{"compound": "Ru4FeAl3", "space_group": "P4/mmm", "method": "MACE-MPA-0 (machine-learned potential)", "atomic volume [Å3/atom]": 13.5}
{"compound": "Mn3Co4Al", "space_group": "Cmmm", "system": "biaxial ε_∥ = +1.5%, (001) plane", "method": "MACE-MPA-0 (machine-learned potential)", "atomic volume [Å3/atom]": 12.0}
{"compound": "Nb3MoN3", "space_group": "Immm", "method": "r2SCAN+rVV10", "atomic volume [Å3/atom]": 11.5}
{"compound": "LuIrFeB2", "space_group": "I-4m2", "method": "HSE06", "atomic volume [Å3/atom]": 12.9}
{"compound": "WPt5", "space_group": "Amm2", "method": "PET-OMat-S (machine-learned potential)", "atomic volume [Å3/atom]": 15.6}
{"compound": "LaTa2Sn2", "space_group": "I4/mmm", "method": "PBEsol", "atomic volume [Å3/atom]": 23.3}
{"compound": "ZrTa2Fe3", "space_group": "P4/mmm", "system": "biaxial ε_∥ = +1.2%, (001) plane", "method": "PBEsol", "atomic volume [Å3/atom]": 14.5}
{"compound": "CdHg4S3Te2", "space_group": "Imm2", "method": "mBEEF", "atomic volume [Å3/atom]": 29.6}
{"compound": "MgPt2Al", "space_group": "P4/mmm", "system": "-0.5% uniaxial strain parallel to [001]", "method": "MS0", "atomic volume [Å3/atom]": 14.7}
{"compound": "AgScSe2", "space_group": "P3m1", "method": "HSE06", "atomic volume [Å3/atom]": 24.0}
{"compound": "Ag3In4", "space_group": "C2/m", "method": "r2SCAN", "atomic volume [Å3/atom]": 23.4}
{"compound": "Ag2AuGaF6", "space_group": "C2/m", "method": "PET-MAD-S 1.6 (machine-learned potential)", "atomic volume [Å3/atom]": 14.0}
{"compound": "Zr2IrNi3Si4", "space_group": "P-4m2", "system": "-0.5% biaxial strain in the (001) plane", "method": "PET-OMat-S (machine-learned potential)", "atomic volume [Å3/atom]": 14.1}
{"compound": "Ba2CoAuN2", "space_group": "Pmmm", "method": "HSE06", "atomic volume [Å3/atom]": 20.6}
{"compound": "InGeP", "space_group": "P6_3mc", "method": "PET-MAD-S 1.6 (machine-learned potential)", "atomic volume [Å3/atom]": 22.2}
{"compound": "Cr3As", "space_group": "Pm-3n", "method": "MACE-MPA-0 (machine-learned potential)", "atomic volume [Å3/atom]": 11.7}
{"compound": "BeCdHgSe3", "space_group": "P3m1", "system": "biaxial ε_∥ = -0.5%, (0001) plane", "method": "r2SCAN", "atomic volume [Å3/atom]": 24.9}
{"compound": "CoAl3", "space_group": "P6_3/mmc", "system": "+0.75% uniaxial strain parallel to [0001]", "method": "r2SCAN", "atomic volume [Å3/atom]": 13.8}
{"compound": "Cs2NaScCl6", "space_group": "P4/mmm", "system": "ordering with P4/mmm symmetry, 33% of pairs unlike", "method": "MACE-MPA-0 (machine-learned potential)", "atomic volume [Å3/atom]": 32.6}
{"compound": "ZrNbN", "space_group": "P4/nmm", "method": "HSE06", "atomic volume [Å3/atom]": 14.3}
{"compound": "Cd4BeS5", "space_group": "I-4m2", "method": "PET-MAD-S 1.6+D3(BJ) (machine-learned potential)", "atomic volume [Å3/atom]": 22.4}
{"compound": "Co", "space_group": "Fm-3m", "system": "-2% uniaxial strain parallel to [001]", "experiment": "unstrained Co (Fm-3m): volume = 11.17 Å³/atom (diffraction)", "method": "LDA", "atomic volume [Å3/atom]": 10.0}
{"compound": "δ-WC", "system": "biaxial ε_∥ = +0.75%, (11-20) plane", "experiment": "unstrained WC (P-6m2): volume = 10.38 Å³/atom (300 K, diffraction)", "method": "HSEsol", "atomic volume [Å3/atom]": 10.3}
{"compound": "L21 TiCo2Al", "method": "LDA", "atomic volume [Å3/atom]": 11.6}